| Formula | Symmetry | System | Method | Remark | Average volume per atom [A^3/atom] | lab value |
|---|---|---|---|---|---|---|
| tetragonal Nb8Co | I4/mmm | - | r²SCAN | - | 17.1 | - |
| tetragonal titanium tritelluride | P4/mmm | - | r²SCAN | - | 28.9 | - |
| orthorhombic Rb2MnBr4 | Fmmm | ε_[001] = +2%, uniaxial | PBEsol | - | 33.4 | - |
| cubic Cu2MnGa | Fm-3m | parallel spin alignment | r²SCAN | doubtful | 13.1 | - |
| monoclinic Sr2ZrBiO6 | P21/c | ε_[010] = +1.5%, uniaxial | MACE-MPA-0 (machine-learned potential) | - | 15.3 | - |
| NiAgAs | F-43m | - | mBEEF | - | 16.0 | - |
| monoclinic BaSr2Ag3O6 | C2/m | - | PBEsol | - | 15.1 | - |
| wurtzite-stannite CZSiS | - | - | r²SCAN | - | 17.9 | volume 18.26 Å³/atom (296 K, diffraction) |
| chalcopyrite cadmium germanium diarsenide | I-42d | - | PET-OMat-S (machine-learned potential) | - | 26.4 | - |
| triclinic C20H20S2 | P-1 | under 1 GPa | HSE06+D3 | - | 8.9 | C20H20S2 (P-1) at ambient pressure: volume 10.03 Å³/atom (300 K, diffraction) |
| monoclinic C2H7ClN4O5 | P21/c | under 6 GPa | rVV10 | - | 7.9 | - |
| trigonal ordered ZnS0.25Te0.75 | P3m1 | - | GAM | - | 28.7 | - |
| tetragonal Y2ZnSi | P4/mmm | - | SevenNet-0 (machine-learned potential) | - | 21.9 | - |
| Sn2Se | P63/mmc | - | AM05 | - | 25.6 | - |
| monoclinic V5Pd | C2/m | under biaxial strain of -0.75% in the (001) plane | HSE06 | - | 13.1 | - |
| BaZrPd2Sb2 | P-3m1 | - | r²SCAN | - | 24.9 | - |
| hexagonal SrV2Al9 | P6/mmm | - | r²SCAN | - | 17.1 | - |
| RhGa2 | Fm-3m | - | PET-OMat-S (machine-learned potential) | - | 17.3 | - |
| tetragonal Ba5P2OSe | P4/mmm | - | MS1 | - | 34.0 | - |
| B-ditantalum pentoxide | - | - | PBEsol | - | 12.0 | Ta2O5 (Pmmm): volume 12.73 Å³/atom (diffraction) |
| Ba2LaBiO6 | C2/m | - | SOGGA | - | 16.6 | - |
| tetragonal BaSr2CaSb2O | I4mm | - | r²SCAN | - | 31.4 | - |
| BaCuZn2 | R3m | - | PBEsol | - | 22.8 | - |
| monoclinic Ti3NbFe | C2/m | under 8 GPa | MACE-MPA-0 (machine-learned potential) | - | 14.9 | - |